Computed values

Crystal  Symmetry  Functional  Cell volume per atom [Å^3/atom]  expt.
Zr3WO8  P-4m2  r2SCAN+D3(BJ)  10.8  -
EuPtAl3  Fmm2, no. 42  PBEsol  19.6  -
TaWN2  Imm2  PET-MAD-S 1.6 (machine-learned potential)  10.4  -
ordered HgTe0.5Se0.5  P-4m2, no. 115  PBE  34.2  -
NaLiCl2  P4/mmm  r²SCAN  19.6  -
chalcopyrite CuGaSe2  -  r2SCAN+D3(BJ)  21.5  volume = 21.76 Å³/atom (293 K, diffraction)
Ta5SbAs3  Cm, no. 8  PET-OMAD-S (machine-learned potential)  18.7  -
FeCoNi  P3m1, no. 156  PET-OMat-S (machine-learned potential)  11.1  -
ordered Si1.5Ge1.5N4  R-3m, no. 166  PBEsol  9.1  -
spinel ZnIn2O4  Fd-3m, no. 227  r2SCAN+D4  12.6  -
HfNi3  R-3m, no. 166  SevenNet-0 (machine-learned potential)  12.9  -
TiSiO4  P2  r2SCAN+rVV10  14.6  -
Y3Sb2As  Immm  SevenNet-l3i5 (machine-learned potential)  28.3  -
MgCdZn6O8  Imm2, no. 44  PBE  13.5  -
luzonite Al0.25Ga0.75As  -  r²SCAN  22.8  -
YAl2N3  Cmc21  MACE-MPA-0 (machine-learned potential)  12.7  -
Cd2ZnTe3  Imm2, no. 44  bond-order (force field)  31.7  -
C49 TiSi2  -  LDA  13.6  TiSi2 (Fddd): volume = 14.14 Å³/atom (diffraction)
Ti3CN2  P-3m1, no. 164  PBEsol  9.5  -
SrPb3  Pm-3m, no. 221  PET-OMAD-S (machine-learned potential)  30.2  SrPb3 (P4/mmm): volume = 30.84 Å³/atom (diffraction)
IrPdGe  P4/nmm, no. 129  PBEsol  15.4  -
rock-salt LaSb  -  PET-OMat-S (machine-learned potential)  35.1  volume = 34.17 Å³/atom (diffraction)
BaSrHf2O6  I-42m, no. 121  SevenNet-0 (machine-learned potential)  14.4  -
ordered MoS1.25Se0.75  Pm, no. 6  PBE+D3(BJ)  18.2  -
hexagonal antiperovskite BiBa3N  -  PET-OMAD-S (machine-learned potential)  33.4  -
AlIn3Se4  P1  rVV10  27.4  -
ordered Sc0.5In0.5N  P4/mmm, no. 123  CHGNet 0.3.0 (machine-learned potential)  12.2  -
SiS2  P21/c  PBE+D3  23.1  SiS2 (I-42d): volume = 21.34 Å³/atom (diffraction)
HfSnS3Se  Cm  PBE+D3(BJ)  23.1  -
Sc4AlInN6  Cm, no. 8  MACE-MPA-0 (machine-learned potential)  11.2  -
AlIn3Sb3N  R3m, no. 160  TPSS  27.8  -
GeC3Si6  Cm, no. 8  SevenNet-0 (machine-learned potential)  14.2  -